Simulation summary

| Crystal | Symmetry | Case | Theory | Remark | Result | lab value |
|---|---|---|---|---|---|---|
| MoIr2CuAl4 | P4mm | - | MS-PBEl | doubtful: it includes the strain energy of another functional's geometry | formation energy from the elements -0.56 eV atom⁻¹ | - |
| Ti₂ZnN | P6₃/mmc, hexagonal | - | LDA | without LO-TO splitting | highest phonon wavenumber at q = 0 (without LO–TO splitting) 656 cm-1 | - |
| greenockite (CdS) | - | uniaxial strain ∥ [11̄00]: +0.5% | SCAN0 | - | calculated E_gap 3.01 eV | unstrained CdS (P63mc): band gap = 2.5 eV (298 K) |
| Zr₄GeSi | I422, tetragonal | (100) biaxial strain, ε∥ = -4.5%, ε⊥ = 0 | HISS | - | electronic DOS in a window of about ±0.2 eV centered on the Fermi energy 0.308 states/eV per atom; E_strained − E_unstrained 92.96 meV atom⁻¹; direction-averaged in-plane stress σip (positive for tension) -18.86 GPa | - |
| BaS₂ | Immm, orthorhombic | biaxial ε∥ = +2.4%, (010) plane | WC | - | volume per atom 30.0 Å3/atom | unstrained BaS2 (C2/c): volume = 29.04 Å³/atom (diffraction) |
| YTlGeBr6 | P312 | - | SOGGA11-X | - | calculated minimum direct energy gap 5.910 eV | - |
| ZrZnAl₂ | P4/mmm, tetragonal | constrained to the ZrAuAl₂ lattice | PBEsol | - | lowest zone-center optical phonon frequency (negative if imaginary) 135.2 cm-1 | - |
| TaZrS3Te | P3m1 | - | rVV10 | - | lowest zone-center optical phonon frequency (negative if imaginary) 23.56 cm-1 | - |